compound & space group & case & lab value & theory & remark & result \\
\hline
NpNi2Ge2 & I4/mmm & - & - & HSE & not the ground state & D(E) averaged from about 0.2 eV below to about 0.2 eV above E_F 0.495 states/eV per atom; electron spin polarization in an energy window around E_F -16.63 %; largest on-site spin moment 3.269 μB \\
PbSi8C & No. 160 & - & - & rVV10 & doubtful & D(E) averaged from about 0.2 eV below to about 0.2 eV above E_F 0.124 states/eV per atom \\
ScAgNiGa & No. 164 & - & - & r²SCAN & - & D(E) averaged from about 0.2 eV below to about 0.2 eV above E_F 0.497 states/eV per atom; energy per atom referenced to the P63mc structure 6.39 meV atom⁻¹ \\
Mg2LaSi2 & P4/mmm & - & - & WC & - & D(E) averaged from about 0.2 eV below to about 0.2 eV above E_F 0.344 states/eV per atom \\
stannite-type copper manganese tin sulfide & - & uniaxial strain ε = +0.5% along [001] & unstrained Cu2MnSnS4 (I-42m): ordered moment 4.28 μB (single crystal, for Mn, 2 K, single-crystal neutron diffraction) & DFT-LDA & - & D(E) averaged from about 0.2 eV below to about 0.2 eV above E_F 0.178 states/eV per atom; electron spin polarization in an energy window around E_F 27.92 %; largest on-site spin moment 4.171 μB \\
Al3Mo2Cu & No. 123 & -1% (001) biaxial strain & - & TASK & - & D(E) averaged from about 0.2 eV below to about 0.2 eV above E_F 0.432 states/eV per atom \\
YCu4Al2 & No. 139 & -2.4% (001) biaxial strain & - & GGA-PBEsol & - & D(E) averaged from about 0.2 eV below to about 0.2 eV above E_F 0.375 states/eV per atom; elastic strain energy 16.32 meV atom⁻¹; direction-averaged in-plane stress σ_ip (positive for tension) -7.723 GPa \\
RbGeTe2 & No. 140 & - & - & optB86b-vdW & - & D(E) averaged from about 0.2 eV below to about 0.2 eV above E_F 0.311 states/eV per atom \\